Simulation summary

At the r²SCAN level, Er4O4S3 in Amm2 shows a ρ_calc of 7.69 g/cm3 and a decomposition energy ΔEd (compound minus competing phases) of 31 meV atom⁻¹.
According to r2SCAN, with independent particles, cubic Ag2O in Pn-3m (gap: own, wavelength: 365, period: 100, width: 30, height: 150) has a Re(ñ) of the film at 365 nm of 3.55 and a 365 nm k value of the film of 1.47.
According to strained cells' levels (r2SCAN, without spin-orbit coupling), CaSc2O4 (calcium scandium oxide) in Pnma has a deformation potential constant E1 for electrons of 1.8 eV.
According to r²SCAN, TaMo2 in I4/mmm has a ratio of the two largest principal plasma energies (smaller/larger) of 1, a flat-surface absorptance averaged over the solar spectrum of 36 %, a light transmittance τv of a layer of thickness 10 nm under daylight illumination of 18 %, a −Re(ε)/Im(ε) at a wavelength of 633 nm of 0.01, a reflectance R at λ = 633 nm of 57 % and a polarization contrast in reflectance at 633 nm of 2 points.
According to r²SCAN, TbFe4C in P6/mmm (remark: 4f moments left out) has a magnetic moment per atom of 0.00 μ_B/atom.
According to r²SCAN, Ag3InGa2Se6 in I-4 has a ρ_calc of 5.62 g/cm3, a decomposition energy ΔEd (compound minus competing phases) of 1 meV atom⁻¹ and a cohesion energy of 3.19 eV per atom.
At the HSEsol level, ZnSc2Se4 in Fd-3m shows a theoretical band gap Eg of 0.88 eV. In the lab, ZnSc2Se4 (Fd-3m) shows a band gap of 1.35 eV (powder, diffuse reflectance).
At the r2SCAN+rVV10 level, the Ba2Bi(112) surface in I4/mmm shows a WF of 2.49 eV.
According to r²SCAN, the ordered Hf0.25Zr0.75O2(11-1) surface in P1 (remark: may be polar) has an E_surf of 1.55 J m-2.
At the r²SCAN level, the SrRh12B6(02-21) surface in R-3m shows an E_surf of 1.99 J m-2.
According to r2SCAN+rVV10, NdTa3O9 in P21/m has a shear modulus of elasticity of 113 GPa and a Young's modulus E of 289 GPa.
According to r²SCAN, MgBe2Te3 in Cc has a magnetic moment per atom of 0.00 μ_B/atom.
At the r²SCAN level, AgTeO3 in P21/m shows a magnetic moment per atom of 0.00 μ_B/atom.
At the r²SCAN level, Th3NpN6 in R-3 shows a heat of formation of -1.75 eV per atom.
At the vdW-DF-cx level, ZrBi in Cmcm shows an atomic volume of 24.6 Å³ per atom. As measured, it has a volume of 24.80 Å³/atom (293 K, diffraction).
At the r²SCAN level, Ti2Cr3Si in P63/mmc shows a shear modulus of elasticity of 74 GPa and a Young's modulus E of 197 GPa.